Crystal  Space group  Case  Functional  Remark  Result  experiment
zinc-blende Si0.5Ge0.5  -  under 1 GPa pressure  LDA  -  length of lattice vector a 5.475 angstrom; volumetric mass density 4.075 g cm⁻³; mean NN distance 2.371 angstrom; shortest Si nearest-neighbour distance 2.371 angstrom; longest Si bond length in the first coordination shell 2.371 angstrom; ΔV/V0 -1.114 %  -
ordered Sc0.5In0.5N  R-3m  -1.6% biaxial strain parallel to (0001)  PBEsol  -  strain perpendicular to the (0001) plane 0.916 %  -
InGaAlSb3  P3m1  -  PET-OMAD-S (machine-learned potential)  without LO-TO splitting  maximum zone-center phonon frequency (no LO-TO splitting) 309 cm^-1  -
BiSbSe3  Pnma  -  r²SCAN+D4  -  formation energy -0.4 eV per atom  -
NaPt2S3  R-3m  -  GW (G0W0@PBEsol)  -  computed minimum direct energy gap 1.718 eV  -
RuO4  C2/c  +1.5% biaxial (100) strain at constant perpendicular cell length  r2SCAN  -  computed minimum direct energy gap 2.690 eV  -
Mg2ZnO3  P-3m1  +1.2% biaxial strain parallel to (0001)  MACE-MPA-0 (machine-learned potential)  -  volume per atom 10 A^3/atom  -
TaTiCo6  P-6m2  lattice fixed to that of TaVCo6  r2SCAN  -  electronic density of states near the Fermi level (within about 0.2 eV) 0.837 states/eV per atom  -
BaScInSi2  Cmmm  +1.2% biaxial strain parallel to (001)  LDA  -  electronic density of states near the Fermi level (within about 0.2 eV) 0.512 states/eV per atom  -
ordered Si0.0625Ge0.9375  P3m1  -  PBEsol  -  volume per atom 23 A^3/atom  -
H2CdO2  P-3m1  -0.5% biaxial strain parallel to (0001)  MACE-MPA-0+D3(BJ) (machine-learned potential)  -  volume per atom 10 A^3/atom  unstrained H2CdO2 (Cm): volume = 9.85 Å³/atom (diffraction)
ordered Mg0.5Zn0.5O  P3m1  -2.25% biaxial strain parallel to (0001)  PBEsol  -  volume per atom 12 A^3/atom  -
YGa4N5  R-3m  -  SevenNet-0 (machine-learned potential)  -  formation energy -0.3 eV per atom  -
La4O4SSe  P2/m  +3.6% biaxial strain parallel to (001)  SevenNet-0 (machine-learned potential)  -  volume per atom 21 A^3/atom  -
anatase HfO2  I4_1/amd  -  PBEsol  -  volume per atom 14 A^3/atom  HfO2 (P21/c): volume = 11.53 Å³/atom (diffraction)
W2IrAg  Pmm2  under 3 GPa pressure  PBE  -  volume per atom 16 A^3/atom  -